First-principles data

* TeO₂ (tellurium dioxide) [P3₁21, trigonal]: r2SCANh volume per atom 15.7 Å3/atom [measured: TeO2 (P41212): volume = 14.70 Å³/atom (diffraction)]